Computed values

orthorhombic In$_{3}$Sc$_{2}$YN$_{6}$ in Pmmm, C$_{\mathrm{N}}$ (next to 2 In and 4 Sc), 1/12 substitution
functional: r2SCAN
lattice constant a: 3.293 Å
lattice constant b: 4.669 Å
lattice constant c: 9.914 Å
mean distance from the doped site to its 6 nearest neighbours: 2.315 Å
change in volume per atom: 0.886 %

orthorhombic BiAlO$_{4}$ in Cmmm
functional: MACE-MPA-0 (machine-learned potential)
energy of formation: -1.83 eV per atom

tetragonal CoIr$_{2}$Ru in I$\bar{4}$m2, V$_{\mathrm{Ir}}$ (q = 0) (site 1 of 2), 32-atom simulation cell, with respect to the elemental phases
functional: HSE06
remark: doubtful: it includes the strain energy of another functional's geometry
defect formation energy: -6.36 eV

CaAl2O4 in P21/m, K substituting for Ca, 1 in 4
functional: WC
remark: doubtful: the moment doesn't fit the electron count, so bands are partly filled on this k-mesh
net spin moment of the cell: 0.783 μB
largest spin moment on one atom: 0.087 μB

triclinic Zn$_{7}$S$_{6}$Te in P1, Cl$_{\mathrm{S}}$ (site 5 of 6), 1/12 substitution
functional: PBEsol
remark: doubtful: it relaxed to a cell whose proportions differ from the given one's by over 8%
computed widest gap near the Fermi level: 0.824 eV
computed gap between filled and empty levels: 0.000 eV

Ca5Pd4Ag in P4/mmm, (101) surface, 10.3 Å film
functional: r2SCAN
mean distance to the nearest neighbour: 2.903 Å
distance between the film's outermost nuclei: 9.733 Å
shortest distance between two atoms: 2.793 Å

tetragonal Al$_{4}$AgCu$_{3}$Pt$_{2}$Rh$_{2}$Ti$_{4}$ in I$\bar{4}$2m
functional: PBEsol
volume: 14.2 Å³ per atom

hexagonal NbHfN$_{2}$ in P$\bar{6}$m2, C$_{\mathrm{i}}$ (q = 0), 48 atoms per supercell
functional: HSE06
density of states within about 0.4 eV of the Fermi level: 0.221 states/eV per atom

cubic Ga$_{4}$AsBi$_{3}$ in P$\bar{4}$3m, V$_{\mathrm{As}}$ (q = 0), 32-atom simulation cell, with respect to the elemental phases
functional: r2SCAN
defect formation energy: 3.16 eV

tetragonal CuZr$_{4}$P in P4/mcc, S$_{\mathrm{P}}$, 1/4 substitution
functional: PET-OMAD-S (machine-learned potential)
substitution energy: -0.22 eV

(11$\bar{2}$0)-oriented rhombohedral ordered Ga$_{0.8}$Al$_{0.2}$P$_{0.6}$As$_{0.4}$ surface in R3m, d$_{slab}$ = 5.9 Å
functional: HSE06
ionization potential: 5.76 eV

(010)-oriented orthorhombic TaGaO$_{4}$ surface in Pbcn, d$_{slab}$ = 11.6 Å
functional: HISS
computed band gap: 5.72 eV
measured: bulk TaGaO4 (P2/c): band gap 4.61 eV (powder, diffuse reflectance)

tetragonal Zr$_{5}$GeN$_{8}$ in I$\bar{4}$
functional: M06
computed band gap: 2.82 eV

tetragonal CaCs$_{2}$I$_{4}$ in I4/mmm
functional: rev-vdW-DF2
mean electron mass: 0.34 electron masses

tetragonal In$_{2}$Ni$_{6}$N in P4/mmm, H$_{\mathrm{i}}$ (q = 0), 36 atoms per supercell
functional: r2SCAN
largest shift of a host atom: 0.019 Å

tetragonal Al$_{2}$CaSe$_{4}$ in I422
functional: HSE06
lattice constant a: 7.582 Å
lattice constant c: 6.168 Å
density: 3.839 g/cm³
mean distance to the nearest neighbour: 2.511 Å
shortest distance between two atoms: 2.395 Å

Zr3Al2O in P4132, N substituting for O, 1 in 4
functional: r2SCAN
density of states within about 0.4 eV of the Fermi level: 0.553 states/eV per atom

V5Al in Cmmm
functional: PBEsol
energy of formation: -0.10 eV per atom

tetragonal Pt$_{8}$Ru in I4/mmm
functional: r2SCAN+SOC
density of states within about 0.2 eV of the Fermi level: 1.563 states/eV per atom

rhombohedral V$_{2}$Nb$_{2}$PbO$_{11}$ in R$\bar{3}$m
functional: HSE06
median energy of the optical transitions: 7.695 eV

monoclinic WMoNbSSe$_{5}$ in Cm
functional: rev-vdW-DF2
volume: 20.4 Å³ per atom

(10$\bar{1}$0)-oriented hexagonal Pb$_{3}$ZnCa$_{5}$ surface in P6$_{3}$/mcm, d$_{slab}$ = 8.1 Å
functional: HSE06
remark: doubtful: it includes the strain energy of another functional's geometry
surface energy: 0.74 J/m²

Cu2CoSiO5 in C2/m
functional: r2SCAN+rVV10
largest spin moment on one atom: 2.648 μB

monoclinic ordered Rb$_{0.5}$K$_{0.5}$GeH$_{3}$ in Pm
functional: r2SCAN
mean electron mass: 0.62 electron masses

orthorhombic Al$_{6}$Co$_{5}$Pt in Cmmm
functional: HSE06
net moment: 0.32 μB per atom

triclinic ordered Hg$_{0.25}$Zn$_{0.75}$S$_{0.25}$Se$_{0.75}$ in P1, Se$_{\mathrm{i}}$ (q = 0), 32 atoms per supercell
functional: HSE06
largest shift of a host atom: 1.135 Å

(10$\bar{1}$0)-oriented hexagonal NiTiSi surface in P$\bar{6}$2m, d$_{slab}$ = 5.2 Å
functional: HISS
work function: 3.47 eV

monoclinic Ni$_{2}$Co$_{2}$W$_{3}$NbGe$_{4}$ in Pm
functional: LDA
remark: doubtful: it includes the strain energy of another functional's geometry
energy of formation: -0.21 eV per atom

Y4HfRh5 in P4/mmm
functional: PBEsol
elastic constant C33: 169.1 GPa
elastic constant C44: 42.76 GPa
Poisson's ratio (Hill average): 0.370
longitudinal speed of sound in a polycrystal: 4.438 km/s
transverse speed of sound in a polycrystal: 2.015 km/s
elastic Debye temperature: 254.0 K

monoclinic MnSc$_{2}$Mg$_{2}$S$_{6}$ in C2/m
functional: PBEsol
net moment: 0.45 μB per atom

SrHgO2 in R-3m, (11-20) surface, 11.5 Å film
functional: HSE06
electron affinity: 1.76 eV

orthorhombic Sn$_{5}$In$_{2}$ in Immm
functional: HSE12
computed band gap: 0.00 eV